First-principles data

A neutral Ta vacancy in TaRh2Ni [I4/mmm] (32-atom cell) was studied in GGA-PBEsol, where its DOS within ~0.4 eV of E$_{F}$ equals 1.103 states/eV per atom.
inverse trirutile WV$_{2}$O$_{6}$ was studied in GGA-PBEsol, where its DOS within ~0.4 eV of E$_{F}$ equals 0.564 states/eV per atom, its electron spin polarization in an energy window around E$_{F}$ equals 46.09 % and its maximum site-projected spin moment equals 1.286 μB. Measurements on it find an ordered moment of 0.9 μB (for V, neutron powder diffraction).